Simulation summary

[HSE06+D3] InSb2S4Cl [C2/m, monoclinic]: mean atomic volume = 23.1 Å^3/atom; vs experiment: volume 24.32 Å³/atom (293 K, diffraction)
[r2SCAN] C49 hafnium disilicide: mean atomic volume = 16.2 Å^3/atom; vs experiment: volume 16.23 Å³/atom (diffraction)
[r2SCAN] IrRhP [P4_2/mmc, tetragonal]: mean atomic volume = 14.1 Å^3/atom
[r²SCAN+rVV10] TlNaO [R3m, rhombohedral]: mean atomic volume = 18.4 Å^3/atom
[r²SCAN+rVV10] Si2SBr2 [Cmcm, orthorhombic]: mean atomic volume = 28.1 Å^3/atom
[r2SCAN] FePdH [R3m]: mean atomic volume = 9.8 Å^3/atom
[r2SCAN] V2O5 (vanadia) [P4/n, tetragonal]: mean atomic volume = 12.6 Å^3/atom; vs experiment: V2O5 (Pmmn): volume 12.65 Å³/atom (diffraction)
[r2SCAN] TaTi4Hf [P6/mmm, hexagonal]: mean atomic volume = 18.1 Å^3/atom